When FeGe (iron germanide) (space group Pnma) is calculated with DFT-r2SCAN, the rigidity modulus is 70.1 GPa, the elastic modulus (E) is 178 GPa, the Poisson's ratio is 0.27, the density is 7.72 g cm⁻³, the hydrostatic bulk modulus is 131 GPa and the universal elastic anisotropy index is 1.5. As measured, FeGe (cubic B20, P213) has a bulk modulus of 135 GPa (230 K, high-pressure synchrotron powder diffraction).
We ran DFT-r2SCAN on TiW3 (space group P4/mmm) and found that its rigidity modulus is 75.2 GPa, its elastic modulus (E) is 206 GPa, its Poisson's ratio is 0.37, its density is 15.8 g cm⁻³, its hydrostatic bulk modulus is 261 GPa and its universal elastic anisotropy index is 0.09.